DFT (r2SCAN) gives WPd3Cu2 (P4/mmm) a density of states within about 0.2 eV of the Fermi energy of 0.540 states/eV per atom.

MS0 gives Ni3VSe4 (No. 111) (+1% isotropic strain within the (001) plane) a density of states within about 0.2 eV of the Fermi energy of 1.004 states/eV per atom.

DFT (r2SCAN) gives Al3Pd7 (No. 12) (-2.4% isotropic strain within the (010) plane) a density of states within about 0.2 eV of the Fermi energy of 0.291 states/eV per atom, a strain energy of 12.03 meV per atom and a mean in-plane stress (negative in compression) of -5.787 GPa.

LDA+SOC gives Ni2CoFeMn2 (No. 156) a density of states within about 0.2 eV of the Fermi energy of 1.556 states/eV per atom, a largest single-site spin moment (m_max) of 3.063 μ_B and a magnitude of the largest atomic orbital magnetic moment of 0.100 μ_B.

rVV10 predicts that Zr2S3Se (No. 42) has a density of states within about 0.2 eV of the Fermi energy of 0.449 states/eV per atom, a Hill-averaged shear modulus GH of 27.96 GPa, an aggregate Young's modulus Y (VRH) of 76.27 GPa, an isotropic Poisson ratio (VRH) of 0.364, a vL (polycrystal) of 5.076 km s⁻¹ and a transverse wave speed cT in a polycrystalline solid of 2.350 km s⁻¹.

DFT-PBEsol gives Al4Ni2IrCu (No. 25) a density of states within about 0.2 eV of the Fermi energy of 0.288 states/eV per atom.

vdW-DF predicts that Re2PtSe2Te4 (No. 187) has a density of states within about 0.2 eV of the Fermi energy of 0.873 states/eV per atom and a largest single-site spin moment (m_max) of 0.000 μ_B.

DFT-PBEsol gives Pt2Ni3 (I4/mmm) a density of states within about 0.2 eV of the Fermi energy of 1.553 states/eV per atom, a spin polarisation in the vicinity of the Fermi level of -57.16 %, a Hill-averaged shear modulus GH of 104.3 GPa, an aggregate Young's modulus Y (VRH) of 274.2 GPa, a C11 of 408.9 GPa and a C12 of 159.1 GPa.

DFT-PBEsol predicts that NbCu2Al (P63/mmc) has a density of states within about 0.2 eV of the Fermi energy of 0.315 states/eV per atom.

DFT-PBEsol gives TaHfCN (No. 156) a density of states within about 0.2 eV of the Fermi energy of 0.468 states/eV per atom.

DFT-PBEsol gives CoPtSr2Si2 (No. 115) (+0.8% isotropic strain within the (001) plane) a density of states within about 0.2 eV of the Fermi energy of 0.570 states/eV per atom, a strain energy of 1.242 meV per atom and a mean in-plane stress (negative in compression) of 0.724 GPa.

DFT (r2SCAN) gives Ag7Pb3 (C2/m) (at 5 GPa) a density of states within about 0.2 eV of the Fermi energy of 0.289 states/eV per atom.

DFT-PBEsol predicts that Li7Rh (No. 225) (+1.12% shear, axes [001] and [110]) has a density of states within about 0.2 eV of the Fermi energy of 0.400 states/eV per atom, a strain energy of 0.148 meV per atom and a shear stress of 0.252 GPa.

LAK predicts that Al4CuCo2Ni (No. 166) has a density of states within about 0.2 eV of the Fermi energy of 0.442 states/eV per atom.

rMS-RPBEl predicts that Re2SnS5Te (No. 156) has a density of states within about 0.2 eV of the Fermi energy of 0.594 states/eV per atom.

PBEsol+SOC predicts that Co2Al3 (I4/mmm) (at 4.5 GPa) has a density of states within about 0.2 eV of the Fermi energy of 0.474 states/eV per atom, a largest single-site spin moment (m_max) of 0.525 μ_B and a magnitude of the largest atomic orbital magnetic moment of 0.023 μ_B.

DFT-PBEsol predicts that ZrVCrN3 (No. 156) (+1.5% biaxial strain parallel to (0001), zero out-of-plane strain) has a density of states within about 0.2 eV of the Fermi energy of 0.474 states/eV per atom, a spin polarisation in the vicinity of the Fermi level of -5.58 %, a largest single-site spin moment (m_max) of 2.327 μ_B, a magnetocrystalline anisotropy energy (positive for an easy axis) of 0.004 meV per atom, an E_MCA/V (easy axis positive) of 0.062 MJ/m³ and an orbital contribution to the magnetic moment of the most magnetic element of -0.025 μ_B.

r²SCAN+rVV10 gives PtS2F2 (No. 12) (at a pressure of 1.5 GPa) a density of states within about 0.2 eV of the Fermi energy of 0.418 states/eV per atom.

rVV10 gives Rh3Mn2Ge (No. 164) (at a pressure of 9 GPa) a density of states within about 0.2 eV of the Fermi energy of 0.312 states/eV per atom, a spin polarisation in the vicinity of the Fermi level of 61.02 %, a largest single-site spin moment (m_max) of 3.619 μ_B and an orbital contribution to the magnetic moment of the most magnetic element of 0.026 μ_B.

DFT (LDA) gives γ-nickel a density of states within about 0.2 eV of the Fermi energy of 1.653 states/eV per atom, a ⟨vF⟩ of 2.872 10⁵ m/s, a spin polarisation in the vicinity of the Fermi level of -78.47 %, a largest single-site spin moment (m_max) of 0.598 μ_B, a magnetocrystalline anisotropy energy (positive for an easy axis) of 0.000 meV per atom and an E_MCA/V (easy axis positive) of 0.000 MJ/m³. Experiment gives it an ordered moment of 0.62 μB (for Ni, neutron scattering) and a magnetic anisotropy constant of -0.0057 MJ/m³ (298 K).

DFT-PBEsol predicts that Ga2Mo2C (No. 194) has a density of states within about 0.2 eV of the Fermi energy of 0.397 states/eV per atom.

SOGGA predicts that Al2CuAg2 (No. 12) has a density of states within about 0.2 eV of the Fermi energy of 0.237 states/eV per atom.

DFT (r2SCAN) predicts that CeBiTe (P4/nmm) (remark: doubtful: the cells may be in different spin or electronic states, so their differences needn't come from the stated change) has a density of states within about 0.2 eV of the Fermi energy of 2.145 states/eV per atom, a spin polarisation in the vicinity of the Fermi level of 89.27 % and a largest single-site spin moment (m_max) of 0.849 μ_B.

vdW-DF-C09 gives In5PtHf (No. 123) a density of states within about 0.2 eV of the Fermi energy of 0.421 states/eV per atom, a Hill-averaged shear modulus GH of 24.07 GPa, an aggregate Young's modulus Y (VRH) of 66.27 GPa, a C11 of 128.0 GPa, a C12 of 62.92 GPa and a C13 of 73.77 GPa.

WC predicts that In3BP4 (No. 38) (at the lattice parameters of Ga3BP4) has a density of states within about 0.2 eV of the Fermi energy of 0.041 states/eV per atom.

DFT-PBEsol gives NbTaN (No. 8) (+0.75% isotropic strain within the (001) plane) a density of states within about 0.2 eV of the Fermi energy of 0.367 states/eV per atom and a mean in-plane stress (negative in compression) of 3.387 GPa.

DFT-PBEsol gives PtNb2Zr3 (No. 65) a density of states within about 0.2 eV of the Fermi energy of 1.246 states/eV per atom.

DFT (r2SCAN) gives Sn4Fe (No. 124) (+1.5% isotropic strain within the (001) plane) (remark: doubtful) a density of states within about 0.2 eV of the Fermi energy of 0.448 states/eV per atom, a strain energy of 6.206 meV per atom and a mean in-plane stress (negative in compression) of 2.818 GPa.

WC gives WAs (No. 109) a density of states within about 0.2 eV of the Fermi energy of 0.647 states/eV per atom and a ⟨vF⟩ of 4.003 10⁵ m/s.

DFT (r2SCAN) gives Ti5Pt4Au (P4/mmm) a density of states within about 0.2 eV of the Fermi energy of 1.085 states/eV per atom, a Hill-averaged shear modulus GH of 77.69 GPa, an aggregate Young's modulus Y (VRH) of 206.2 GPa, a C11 of 285.4 GPa, a C12 of 142.6 GPa and a C13 of 153.3 GPa.

r²SCAN+SOC predicts that Ag5ZrSc4 (No. 123) has a density of states within about 0.2 eV of the Fermi energy of 0.880 states/eV per atom.

DFT (r2SCAN) gives L21 AlCo2Ta (+0.5% isotropic strain within the (001) plane) a density of states within about 0.2 eV of the Fermi energy of 0.203 states/eV per atom, a ⟨vF⟩ of 4.841 10⁵ m/s, a spin polarisation in the vicinity of the Fermi level of 100 %, a largest single-site spin moment (m_max) of 1.169 μ_B, a strain energy of 0.684 meV per atom and a mean in-plane stress (negative in compression) of 1.746 GPa. Experimentally, unstrained AlCo2Ta (Fm-3m) has an ordered moment of 0.75 μB (for Co).